First-principles data

r2SCAN+rVV10 run on orthorhombic BAs in Fmm2 (remark: without LO-TO splitting) finished: highest Γ-point phonon frequency = 839 1/cm [measured: BAs (zinc blende, F-43m): highest zone-centre phonon = 697.7 cm⁻¹ (single crystal, Raman spectroscopy)]